DFT results

Ba$_{3}$O$_{9}$Ti$_{2}$Zr [Cmmm] (-0.8% biaxial strain in the (001) plane) was studied in DFT (PBE), where its strain energy E$_{s}$ equals 1.966 meV/atom and its mean in-plane stress σ$_{∥}$ (positive = tensile) equals -2.649 GPa.
Rh$_{2}$TiW [P4/mmm] (-0.8% biaxial strain in the (001) plane) was studied in DFT (PBEsol), where its out-of-plane strain normal to (001) equals 0.735 %.
GaBAs2 [R3m] was studied in vdW-DF-C09, where its calculated E$_{g}$ equals 0.44 eV.
Within r2SCAN+D3(BJ), GaInSe$_{2}$Te [P3m1] is found to have a near-Fermi-level density of states (DOS, window half-width ≈ 0.4 eV) of 0.258 states/eV per atom.
EuVS4 [I41/amd] was studied in DFT (PBEsol), where its volume per atom equals 24.4 Å3/atom.
Cu3In2AlO6 [C2/m] was studied in AM05, where its elastic Debye temperature θ$_{D}$ equals 380.9 K.
O$_{3}$Y$_{2}$ [R$\bar{3}$c] (-1.5% biaxial strain in the (0001) plane) was studied in DFT (PBEsol), where its volume per atom equals 14.1 Å3/atom. Experimentally, unstrained O3Y2 (Ia-3) has a volume of 14.87 Å³/atom (diffraction).
ordered Ta$_{0.75}$Nb$_{0.25}$P [Pmm2] was studied in PET-OMat-S (machine-learned potential), where its softest optical mode frequency at q = 0 (negative if unstable) equals 113.3 cm⁻¹.
Within DFT (PBEsol), Co$_{11}$Rh [Pmm2] is found to have an a-axis lattice constant of 2.495 Å, a lattice parameter b of 11.98 Å, a unit-cell parameter c of 4.288 Å, a ρ of 9.732 g cm⁻³, an average nearest-neighbor distance of 2.431 Å and a minimum first-shell coordination distance d$_{min}$ of Rh of 2.471 Å.
C$_{2}$Mo$_{3}$N$_{2}$Nb [P3m1] (+1.6% uniaxial strain along [11-20]) was studied in DFT (LDA), where its near-Fermi-level density of states (DOS, window half-width ≈ 0.2 eV) equals 0.354 states/eV per atom.
Within DFT (PBE), Ba2HfZrO6 [Fm-3m] (+3% uniaxial strain along [110], other dimensions held) is found to have an average nearest-neighbor distance of 2.290 Å, a minimum first-shell coordination distance d$_{min}$ of Hf of 2.100 Å and a distance from hafnium to the furthest atom in its first coordination sphere of 2.130 Å.
Within DFT (r2SCAN), PbTe$_{2}$Zn [P6$_{3}$mc] (remark: doubtful: it includes the strain energy of another functional's geometry) is found to have a formation energy per atom of -0.38 eV/atom.
Within DFT (PBEsol), a 2D sheet of OPb (-1.5% uniaxial strain in its plane, at right angles to a shortest lattice vector) is found to have an IP of 4.70 eV.
Within TPSS, ordered In$_{0.5}$Ga$_{0.5}$Bi [R3m] (on the lattice of InGaSb2) is found to have a calculated E$_{g}$ of 0.00 eV.
Within DFT (PBE), Hf$_{3}$O$_{8}$Sn [P2/m] (at 3 GPa) is found to have an a-axis lattice constant of 4.830 Å, a lattice parameter b of 3.215 Å, a unit-cell parameter c of 9.659 Å, a ρ of 8.659 g cm⁻³, an average nearest-neighbor distance of 2.082 Å and an average distance from the Sn site to its 6 nearest neighbors of 2.088 Å.
La$_{3}$Tl [Pm$\bar{3}$m] (+2.4% biaxial strain in the (001) plane) was studied in DFT (LDA), where its near-Fermi-level density of states (DOS, window half-width ≈ 0.2 eV) equals 1.429 states/eV per atom and its avg. Fermi velocity v$_{F}$ equals 2.589 10⁵ m/s.